First-principles data

Mn$_2$SSe in #12, +1.6% [001] uniaxial strain by DFT-PBEsol (remark: doubtful: the gap is so narrow that the bands may be inverted) -> conduction-band effective mass 0.82 m_e
Cu$_2$ClF in #123 by DFT-PBEsol -> formation enthalpy -0.51 eV/atom
HfZrSi$_2$O$_8$ in #21, +1% [100] uniaxial strain by DFT-PBE (remark: without LO-TO splitting) -> highest phonon wavenumber at q = 0 (without LO–TO splitting) 860 1/cm [observed: unstrained HfZrSi2O8 (alloy, I41/amd): highest zone-centre phonon 1014 cm⁻¹ (Raman spectroscopy)]
double perovskite Ba2ScNbO6 in Fm-3m by revPBE -> calculated minimum direct band gap 2.718 eV